DFT results

r²SCAN gives the (10-17) face of AgInS2 in R-3m, #166 (remark: perhaps lowered by a distortion) a surface energy of 0.42 J/m².

r²SCAN predicts that Zn2ScF7 in P-1, #2 (spin-restricted) has a computed band gap of 4.49 eV.

r2SCAN+rVV10 gives Be3Al2C3 in C2/c, #15 (spin-restricted) a volume of 8.9 Å³ per atom.

r2SCAN+rVV10 predicts that Fr2SrCdAt6 in I4/m has a volume of 49.2 Å³ per atom.

PBEsol+DMFT at 600 K with a fixed double counting predicts that Co2Ni in Fd-3m, #227 (double counting: fixed, bands: pbesol, kelvin: 600) has a magnetic ions' share of the states at the poorer edge of the gap by DMFT, taken as 0 if there is no gap or a wide band sets it of 0.00 %.

HSE gives AcTlPo2 in R-3m, #166 a computed least direct gap of 1.60 eV and a computed band gap with spin-orbit coupling of 0.95 eV.

LAK gives CsRb2Al3Si14 in R-3 a formation energy of -0.04 eV per atom.

r2SCAN+DMFT at 600 K with a fixed double counting gives Li23PdTe12 in Pmm2, #25 (double counting: fixed, bands: r2scan, kelvin: 600) a magnetic ions' share of the states at the poorer edge of the gap by DMFT, taken as 0 if there is no gap or a wide band sets it of 0.00 %.

r²SCAN predicts that LaF in P42/mmc, #131 has a volume of 23.9 Å³ per atom.

r2SCAN+rVV10 gives HfNb2O7 in P21/c, #14 a formation energy of -3.19 eV per atom.

r2SCAN+rVV10 predicts that CuHg in Pm-3m has a volume of 15.8 Å³ per atom.

r2SCAN+U predicts that NiTiSiO5 in Cc, #9 (remark: the magnetic order is undecided) has a magnetic moment of 0.00 μB per atom.

r²SCAN predicts that Sc2PtAl in Fm-3m, #225 has a shear modulus of 40 GPa and a Young's modulus of 106 GPa.

GGA-PBEsol predicts that the (111) surface of FeCoB in Fmmm has a work function of 4.58 eV.

r²SCAN predicts that RbBaNbO4 in Pnma, #62 has a formation energy of -2.88 eV per atom.

r2SCAN+U+rVV10 predicts that Pb3TiO4 in R3m, #160 has a formation energy of -1.75 eV per atom.

a test of r2SCAN's magnetic order (no splitting calculated) gives FeO in P21/c, #14 a mean altermagnetic splitting in HSE06 of 0.000 eV.

PBEsol+DMFT at 600 K gives CaNiN in P42/mmc (double counting: following, bands: pbesol, kelvin: 600) a magnetic ions' share of the states at the poorer edge of the gap by DMFT, taken as 0 if there is no gap or a wide band sets it of 0.00 %.

r2SCAN+U gives Mn2TiO6 in P21 a density of 4.77 g/cm³ and an energy above competing phases of 12 meV/atom.

r2SCAN+rVV10 gives AuInMoS4 in Pc, #7 a magnetic moment of 0.00 μB per atom.

r2SCAN+U predicts that La4NiMn3O12 in P-1 has a formation energy of -2.92 eV per atom.

HSE gives Ga6AlAs7 in I-4m2 a computed least direct gap of 1.53 eV.

r2SCAN+rVV10 gives In2SnO4 in P21/c, #14 a volume of 15.0 Å³ per atom.

r²SCAN gives Tl5Gd3O12 in P-3m1, #164 (remark: the magnetic order is undecided) a largest atomic moment of 6.87 μB, a magnetisation of 0.00 T, a size of the spin polarisation at Fermi level of 0.00 % and a lead of parallel spins over the best other order of -1 meV per magnetic atom.

a Pourbaix diagram (r2SCAN, with tabulated energies of ions and oxides) predicts that orthorhombic Ba2SiO4 in Pnma, #62 (pH: 7) has a driving force to decompose in water at pH 7 and 1.23 V of 0.31 eV per atom, a share of its atoms other than O and H that dissolve or leave as gas at pH 7 and 1.23 V of 100 % and a volume of the solids with oxygen that it turns into at pH 7 and 1.23 V, over its own of 0.0.

r²SCAN gives RhSCl in P3m1, #156 a magnetic moment of 0.00 μB per atom.

r²SCAN predicts that the (001) face of Sr4Ca4Ti3Ge5O24 in P1, #1 has a surface energy of 1.23 J/m².

HSE predicts that HgTaF6 in P-1, #2 has a computed least direct gap of 4.79 eV.

r2SCAN+U gives CaCrO3 in P4/mbm a computed band gap of 0.57 eV.

r²SCAN gives FePd2Pt in P4/mmm, #123 a shear modulus of 75 GPa and a Young's modulus of 200 GPa.

HSE gives TmVO3 in Pnma a mean altermagnetic splitting in HSE06 of 0.016 eV.

PBEsol+DMFT at 600 K with no U on the anions and a fixed double counting, paramagnetic predicts that Ca2La4Ni3N6 in Immm (double counting: fixed, bands: pbesol, kelvin: 600) has a paramagnet's gap by DMFT of 0.0 eV, a mass enhancement by DMFT of 1.61, an electronic heat capacity coefficient γ by DMFT, per formula unit of 28.2 mJ/(mol K²), a paramagnet's largest lasting local moment along one axis by DMFT of 0.33 μB and a largest instantaneous local moment along one axis by DMFT of 1.09 μB.